Simulation summary

DFT-r2SCAN predicts that a neutral Cd_i center in wurtzite CdS (No. 186) (36-atom cell) (remark: doubtful) has a M_tot per cell of 0.245 μB and a maximum site-projected spin moment of 0.052 μB. DFT-r2SCAN predicts that a neutral H_i center in alpha-VSO5 (28-atom cell) (remark: doubtful: two programs disagree under PBEsol) has a maximum site-projected spin moment of 1.806 μB. DFT-PBE gives a (11-20)-oriented surface of PbCdSSe (No. 160) (6.3 Å film) a mean nearest-neighbor separation of 2.581 Å, a slab thickness between the outermost nuclei of 4.370 Å and a shortest nearest-neighbor distance of 2.444 Å. DFT-PBE predicts that a (110)-oriented surface of RbAu (No. 221) (17.8 Å film) has an electron affinity χ of 2.8 eV. DFT-PBE gives orthorhombic YNiO3 perovskite a heat of formation of -2.2 eV per atom. r²SCAN+D3(BJ) gives the (11-20) surface of Sr2PH (P3m1) (8.8 Å film) (remark: doubtful: it includes the strain energy of another functional's geometry) a surface energy γ of 0.7 J/m2. DFT-PBEsol predicts that the (0001) surface of Co3Si (P63/mmc) (5.9 Å film) has a mean density of states in a window of roughly ±0.2 eV centred on EF of 1.817 states/eV per atom. DFT-r2SCAN gives a sheet of MoW2Se3Te3 (remark: doubtful) an ionization energy of 5.6 eV. optB88-vdW gives RbZnCl3 (No. 194) a stiffness matrix element C44 of 1.60 GPa and a Poisson's ratio (Hill) of 0.363. DFT-PBEsol predicts that a (11-20)-oriented surface of A-type Sc2O3 (10.1 Å film) has a mean nearest-neighbor separation of 2.016 Å, a slab thickness between the outermost nuclei of 8.699 Å and a shortest nearest-neighbor distance of 1.920 Å. DFT-PBEsol predicts that HfZrTaS6 (No. 8) (remark: doubtful: it includes the strain energy of another functional's geometry) has a heat of formation of -1.4 eV per atom. DFT-PBEsol predicts that a (100)-oriented surface of NbIrSi (No. 62) (12.8 Å film) has a work function of 4.9 eV. DFT-r2SCAN predicts that a neutral Mg_La center (10-fold site) in La4MgOS6 (No. 186) (24-atom cell) (remark: doubtful) has a M_tot per cell of 0.407 μB and a maximum site-projected spin moment of 0.042 μB. PBEsol+D3(BJ) predicts that a (0001)-oriented surface of epsilon-In2S3 (8.9 Å film) (remark: doubtful: it includes the strain energy of another functional's geometry) has a surface energy γ of 0.3 J/m2. vdW-DF-cx predicts that a sheet of alpha-GeSe (No. 62) (2 layers) has an electron affinity χ of 3.7 eV. In experiments on GeSe (Pnma), the electron affinity is 4.27 eV (ionisation energy less the band gap). DFT-r2SCAN gives the (100) surface of RhCo (Pmmn) (5.2 Å film) a magnetic moment per atom of 1.6 μ_B/atom. rigid-ion Morse (force field) predicts that SnO2 (No. 87) has a V/N of 15 A^3/atom. Measurements on SnO2 (P42/mnm) find a volume of 11.91 Å³/atom (diffraction). DFT-PBE gives the (0001) surface of Fe2Ni (P-3m1) (7.4 Å film) a work function of 3.9 eV. PET-MAD-S 1.6 (machine-learned potential) gives BaPbBiSbS6 (No. 8) a V/N of 27 A^3/atom. LAK predicts that a (11-20)-oriented surface of InGaSb2 (No. 156) (8.9 Å film) has an ionization energy of 4.9 eV. DFT-PBE predicts that a (110)-oriented surface of Cs2SnBr2I4 (No. 44) (20.6 Å film) has a mean nearest-neighbor separation of 3.068 Å, a slab thickness between the outermost nuclei of 17.19 Å and a shortest nearest-neighbor distance of 2.659 Å. DFT-r2SCAN predicts that a neutral V_Ge center in NaAlGe (No. 129) (24-atom cell, from the pure elements) (remark: doubtful: it includes the strain energy of another functional's geometry) has a defect formation energy of 1.8 eV. DFT-PBE gives BiFe2AlO6 (No. 146) a unit cell dimension a of 5.256 Å and a c lattice constant of 14.13 Å. DFT-PBEsol gives Sc2GeSiO7 (No. 8) (remark: doubtful) an electron effective mass of 2.19 mₑ.